Crystal, Symmetry, Case, Functional, Remark, Result, measured
Y2GaAlO6, "R3, rhombohedral", -, PBE+rVV10L, -, theoretical maximum bandgap in the neighbourhood of the Fermi energy 4.409 eV; theoretical HOMO-LUMO energy gap ΔEHL 4.409 eV, -
AlTaO4, C2/m, "neutral Ta-on-Al antisite, 36-atom cell", HSE06@PBE, -, theoretical maximum bandgap in the neighbourhood of the Fermi energy 4.002 eV; theoretical HOMO-LUMO energy gap ΔEHL 1.726 eV, -
Sn4Se5S3, "Cm, monoclinic", "neutral Va_Se center (site 1 of 3), cell size N_atoms = 24", HSE06@PBE, -, theoretical maximum bandgap in the neighbourhood of the Fermi energy 0.745 eV; theoretical HOMO-LUMO energy gap ΔEHL 0.745 eV, -
low cristobalite (silica), -, -, PBE0@PBE, -, theoretical maximum bandgap in the neighbourhood of the Fermi energy 8.170 eV; theoretical HOMO-LUMO energy gap ΔEHL 8.170 eV, SiO2 (phase not stated): band gap = 9.0 eV (indirect)
In3Ga2Al3N8, "P3m1, trigonal", "Cd_Ga center (site 2 of 2), 1 out of 6", SCAN, -, theoretical maximum bandgap in the neighbourhood of the Fermi energy 0.848 eV; theoretical HOMO-LUMO energy gap ΔEHL 0.000 eV, -
La2O3, P-3m1, "neutral O vacancy (6-fold site), under -1% of biaxial strain in the (0001) plane, 30-atom cell", GGA-PBEsol, -, theoretical maximum bandgap in the neighbourhood of the Fermi energy 3.034 eV; theoretical HOMO-LUMO energy gap ΔEHL 0.454 eV, undoped La2O3 (P-3m1): band gap = 5.4 eV
Mo2S3Se, "P3m1, trigonal", "P_S center (site 1 of 3), P doping level: 8.33%", vdW-DF-C09, doubtful, theoretical maximum bandgap in the neighbourhood of the Fermi energy 0.494 eV, "Mo2S3Se (alloy, P63/mmc): optical gap = 1.79 eV (1 layer, photoluminescence)"
perovskite potassium magnesium fluoride, "Pm-3m, cubic", "neutral Li_i center, cell size N_atoms = 40", r²SCAN+rVV10, -, theoretical maximum bandgap in the neighbourhood of the Fermi energy 8.242 eV; theoretical HOMO-LUMO energy gap ΔEHL 0.000 eV, -
SiC, P3m1, -, r²SCAN0, -, theoretical maximum bandgap in the neighbourhood of the Fermi energy 3.618 eV; theoretical HOMO-LUMO energy gap ΔEHL 3.618 eV, "SiC (4H, P63mc): band gap = 3.23 eV (indirect)"
MoWS2Se2, P3m1, "Te substituting for Se (next to 3 Mo), 1 in 8", HSE06@PBE, -, theoretical maximum bandgap in the neighbourhood of the Fermi energy 1.021 eV; theoretical HOMO-LUMO energy gap ΔEHL 1.021 eV, "MoWS2Se2 (alloy, P63/mmc): optical gap = 1.74 eV (nanostructure, UV-Vis absorbance)"
Sr4Se3S, "Pm-3m, cubic", "neutral Va_S center, cell size N_atoms = 32", revPBE+D3(BJ), -, theoretical maximum bandgap in the neighbourhood of the Fermi energy 1.906 eV; theoretical HOMO-LUMO energy gap ΔEHL 0.535 eV, -
Ca3PbF8, P4/mmm, "Bi substituting for Pb, 1 in 4", r²SCAN, -, theoretical maximum bandgap in the neighbourhood of the Fermi energy 4.001 eV; theoretical HOMO-LUMO energy gap ΔEHL 0.000 eV, -